First-principles data

Calculations on BaAu$_4$P$_2$ (space group R-3m, No. 166) with PET-OMAD-S (machine-learned potential) yield a formation energy per atom of -0.30 eV/atom.
With MACE-MPA-0 (machine-learned potential), we obtain for AuNiIn$_8$ (space group C222, No. 21) a formation energy per atom of -0.08 eV/atom.
With MACE-MPA-0 (machine-learned potential), we obtain for ordered Sn$_{0.25}$Si$_{0.25}$Ge$_{0.5}$ (space group R3m, No. 160) (+0.8% biaxial strain in the (0001) plane) an elastic strain energy of 1.166 meV atom⁻¹ and a ⟨σ$_∥$⟩ (tension positive) of 0.907 GPa.
With EAM (force field), we obtain for TiMoCoAl (space group Pmmm, No. 47) (+3% biaxial strain in the (010) plane) (remark: doubtful: it relaxed to a cell whose proportions differ from the given one's by over 8%) an elastic strain energy of 16.90 meV atom⁻¹ and a ⟨σ$_∥$⟩ (tension positive) of 5.527 GPa.
Calculations on Cd$_5$Al$_3$ (space group Amm2, No. 38) (-0.5% biaxial strain in the (001) plane) with DFT-PBEsol yield a cell volume per atom of 19.9 Å³/atom.
With HSEsol, we obtain for a freestanding sheet of ZrSe$_2$ (zirconium(IV) selenide) an electron affinity χ of 5.05 eV.
With PET-OMat-S (machine-learned potential), we obtain for CoNi$_4$Si$_{10}$ (space group I4/mmm, No. 139) (remark: without LO-TO splitting) a highest-frequency Γ mode without LO–TO splitting of 394 cm⁻¹.
Calculations on Au$_2$CuAl (space group I-4m2, No. 119) with DFT-PBEsol (remark: without LO-TO splitting) yield a highest-frequency Γ mode without LO–TO splitting of 228 cm⁻¹.
With PET-OMat-S (machine-learned potential), we obtain for Sn$_3$S$_2$Se (space group Immm, No. 71) (on the lattice of Pb3S2Se) a wavenumber of the lowest-lying optical phonon at the Brillouin zone centre (negative if imaginary) of -100.2 cm⁻¹.
Calculations on β-trisilicon tetranitride (space group P6$_3$/m, No. 176) (+2.4% uniaxial strain along [0001], other dimensions held) with GFN1-xTB (tight binding) yield a calculated minimum direct energy gap of 5.298 eV. Experiment gives unstrained Si3N4 (Fd-3m) a band gap of 5.05 eV.
Calculations on a freestanding sheet of WS$_2$ (tungsten(IV) sulfide) with DFT-r2SCAN yield a mean density of states in a window of roughly ±0.2 eV centred on E$_F$ of 0.352 states/eV per atom and an in-plane ⟨Y$_{2D}$⟩ of 110.2 N/m.
Calculations on ZnSiN$_2$ (zinc silicon nitride) (space group P3m1, No. 156) with AM05 yield a m$_e$* of 0.25 m0.
With HSE06@PBE, we obtain for ordered GeS$_{0.25}$Se$_{0.5}$Te$_{0.25}$ (space group Pm, No. 6) a calculated band-gap energy of 0.89 eV.
With DFT-PBE, we obtain for MoAg (space group Cmmm) (-0.8% biaxial strain in the (100) plane) a calculated band-gap energy of 0.00 eV.
With PBE+D3(BJ), we obtain for 1T-titanium(IV) telluride a cell volume per atom of 25.0 Å³/atom. Measurements on it find a volume of 26.76 Å³/atom (diffraction).
Calculations on TaWCo$_6$ (space group P-6m2, No. 187) (-3% uniaxial strain along [0001]) with DFT-PBE yield a mean density of states in a window of roughly ±0.2 eV centred on E$_F$ of 0.892 states/eV per atom.